First-principles data

| compound | symmetry | system | functional | remark | result | experiment |
|---|---|---|---|---|---|---|
| tetragonal spinel LiZnNbO4 | - | - | r2SCAN meta-GGA | - | heat of formation -2.47 eV atom⁻¹ | - |
| CuInSnSe4 | I-4 | (100) face | r2SCAN meta-GGA | - | ionization potential (IP) 5.63 eV | - |
| MgCdSeS | P3m1 | - | r2SCAN meta-GGA | - | elastic shear modulus 17 GPa; Young's modulus of elasticity 47 GPa | - |
| MoPd3 | R-3m | (0001) face | RPA, on RPBE's structures | - | H adsorption energy (RPA) -0.50 eV; ΔE_ads of CO at the RPA level -1.34 eV; RPA adsorption energy of H relative to that of CO 0.83 eV | - |
| Hf5BN4 | I4/m | - | r2SCAN+rVV10 | - | calculated E_gap 0.00 eV | - |
| InGa7Al24N32 | Cm | - | r2SCANh | - | calculated E_gap 4.71 eV | - |
| ScSbS3 | Pnma | - | r2SCAN+rVV10 | - | heat of formation -1.27 eV atom⁻¹ | - |
| Y2GeAs | Cmcm | - | r2SCAN meta-GGA | - | heat of formation -1.38 eV atom⁻¹ | - |
| U3Ge | Pm-3m | (111) face | r2SCAN meta-GGA | - | γ_surf 1.37 J m-2 | - |
| PtZnGe | F-43m | (331) face | r2SCAN meta-GGA | - | γ_surf 1.03 J m-2 | - |
| Ba7Bi4O | C2/m | - | DD-r2SCANH with spin-orbit coupling | - | bandgap difference (lowest direct − fundamental, DD-r2SCANH) 0.04 eV | - |
| Pd7Au | Fm-3m | - | r2SCAN meta-GGA | - | bulk modulus K 179 GPa | - |
| TlAgTe | Pnma | - | r2SCAN+rVV10 | - | heat of formation -0.24 eV atom⁻¹ | formation enthalpy = -62.8 kJ/mol (298 K, EMF) |
| FeCo3 | Fm-3m | - | r2SCAN meta-GGA | - | heat of formation -0.08 eV atom⁻¹ | - |
| Li7Cd2 | P-3m1 | (20-23) face | RPBE | - | RPBE E_ads(CO2, molecular) -2.05 eV | - |
| FeB-type LaSi | Pnma | (210) surface | r2SCAN meta-GGA | on (210), next to La and Si | ΔE‡_diss(H2*, r²SCAN) 0.07 eV; dissociative chemisorption energy of H2 with fragments on neighbouring sites at the r²SCAN level -0.55 eV; r2SCAN transition-state energy for H2 dissociation -0.09 eV | - |
| NaBiTe2 | R-3m | no spin | r2SCAN meta-GGA | - | heat of formation -0.65 eV atom⁻¹ | - |
| Bi15Sc16RhO48 | R3 | - | r2SCAN meta-GGA | - | heat of formation -2.51 eV atom⁻¹ | - |
| Sc6Cu2O | P21/c | - | r2SCAN meta-GGA | - | Wulff shape elongation 1.05; flatness of the minimum-surface-energy crystal shape 1.03; fractional area of the dominant set of symmetry-equivalent faces on the Wulff polyhedron 20 %; ⟨γ⟩_Wulff 1.562 J m-2; energy of formation of a 5 nm nanocrystal -0.649 eV atom⁻¹; equilibrium crystal shape (ECS) sphericity Ψ 0.97 | - |
| Sc16Cu32AuGa15 | Im-3m | no spin | r2SCAN meta-GGA | - | atomic volume 14.4 Å^3/atom | - |
| tetradymite-type Bi2TeSe2 | - | - | rev-vdW-DF2 | - | heat of formation -0.30 eV atom⁻¹ | formation enthalpy = -128 kJ/mol |
| Rh2IrTe6 | C2/m | - | r2SCAN meta-GGA | - | elastic shear modulus 49 GPa; Young's modulus of elasticity 124 GPa | - |
| CaGa2S4 | Cccm | V_S^0 | r2SCAN meta-GGA | - | change in total cell magnetization due to one vacancy 0.00 Bohr magnetons | - |
| TlHoTe4 | P4/nbm | - | r2SCAN+rVV10 | - | elastic shear modulus 21 GPa; Young's modulus of elasticity 53 GPa | - |